Computed values

In experiments on LaHg (Pm-3m), the volume is 28.85 Å³/atom (diffraction). Within rSCAN, B2 LaHg is found to have a volume of 29.9 Å³/atom.
Experimentally, unstrained Ti2N (P42/mnm) has a volume of 12.37 Å³/atom (diffraction). ε-dititanium nitride (P42/mnm, no. 136) ((001) plane strained biaxially by +3.6%) was studied in DFT-PBEsol, where its volume equals 12.7 Å³/atom.
Measurements on unstrained TiGa3 (I4/mmm) find a volume of 15.75 Å³/atom (diffraction). D022-TiGa3 (I4/mmm, no. 139) ((001) plane strained biaxially by -0.5%) was studied in DFT (LDA), where its volume equals 14.7 Å³/atom.
Cd2SnSSe2 (I4mm) was studied in PET-OMat-S (machine-learned potential), where its volume equals 24.2 Å³/atom.
trigonal GaB2N2P (P3m1, no. 156) was studied in PET-OMat-S (machine-learned potential), where its volume equals 9.9 Å³/atom.
When GeS2 (I-42d) is measured, the volume is 22.88 Å³/atom (diffraction). germanium disulfide-II was studied in DFT-PBEsol, where its volume equals 23.4 Å³/atom.
In the lab, unstrained SrC2 (I4/mmm) shows a volume of 19.09 Å³/atom (diffraction). Within DFT-PBEsol, tetragonal SrC2 (I4/mmm) (+1% uniaxial strain along [110]) is found to have a volume of 18.6 Å³/atom.
Experiment gives TiCu (P4/nmm) at ambient pressure a volume of 14.22 Å³/atom (diffraction). γ-TiCu (P = 1.5 GPa) was studied in DFT-PBEsol, where its volume equals 13.7 Å³/atom.
Experiment gives unstrained TiSi2 (Fddd) a volume of 14.14 Å³/atom (diffraction). C54 titanium disilicide (Fddd, no. 70) ((001) plane strained biaxially by -2%) was studied in MACE-MPA-0 (machine-learned potential), where its volume equals 13.5 Å³/atom.
HgZnSe2 (P3m1) was studied in DFT-PBEsol, where its volume equals 25.6 Å³/atom.
In the lab, unstrained Be (P63/mmc) shows a volume of 8.11 Å³/atom (diffraction). hexagonal beryllium (P63/mmc, no. 194) ((10-10) plane strained biaxially by -0.75%) was studied in MACE-MPA-0 (machine-learned potential), where its volume equals 7.7 Å³/atom.
tetragonal HfTi2C3 (I4/mmm, no. 139) was studied in PET-OMAD-S (machine-learned potential), where its volume equals 10.8 Å³/atom.
Within DFT-PBE, cubic ordered K0.25Na0.75Br (Pm-3m, no. 221) is found to have a volume of 30.7 Å³/atom.
Within PET-OMat-S (machine-learned potential), cubic ordered Ta0.5Nb0.5Al (Fm-3m, no. 225) is found to have a volume of 16.8 Å³/atom.
In the lab, ZnS (P63mc) shows a volume of 19.81 Å³/atom (diffraction). Within DFT-PBE, wurtzite zinc sulfide (starting prototype: wurtzite) is found to have a volume of 20.2 Å³/atom.
Experiment gives ZrTe (P-6m2) a volume of 23.68 Å³/atom (diffraction). Within r²SCAN+SOC, ZrTe (P-6m2) is found to have a volume of 24.3 Å³/atom.
In the lab, unstrained PtGa2 (Fm-3m) shows a volume of 17.21 Å³/atom (diffraction). Within DFT-PBEsol, fluorite-type PtGa2 (Fm-3m, no. 225) ((110) plane strained biaxially by -2%) is found to have a volume of 17.0 Å³/atom.
tetragonal ordered Sn0.5Si0.5O2 (I-4, no. 82) (-2.4% strain applied along the [001] axis) was studied in DFT-PBEsol, where its volume equals 17.8 Å³/atom.
Experiment gives InP (F-43m) a volume of 25.27 Å³/atom (diffraction). zinc blende indium phosphide was studied in rSCAN, where its volume equals 25.6 Å³/atom.
As measured, ZnO (P63mc) at ambient pressure has a volume of 11.80 Å³/atom (diffraction). B3 zinc oxide (P = 2 GPa) was studied in Tersoff (force field), where its volume equals 11.6 Å³/atom.
Measurements on NaIn (Fd-3m) find a volume of 24.63 Å³/atom (diffraction). NaTl-type NaIn was studied in PET-OMat-S (machine-learned potential), where its volume equals 26.3 Å³/atom.
Measurements on AgAl (R-3m) find a volume of 17.18 Å³/atom (diffraction). monoclinic AgAl (P2/m, no. 10) was studied in DFT-r2SCAN, where its volume equals 16.4 Å³/atom.
Within PET-MAD-S 1.6 (machine-learned potential), hexagonal NbMoRuC (P-6m2, no. 187) is found to have a volume of 13.3 Å³/atom.
As measured, CaZn2As2 (P-3m1) at ambient pressure has a volume of 21.03 Å³/atom (diffraction). trigonal CaZn2As2 (P-3m1, no. 164) (P = 6 GPa) was studied in DFT-r2SCAN, where its volume equals 19.3 Å³/atom.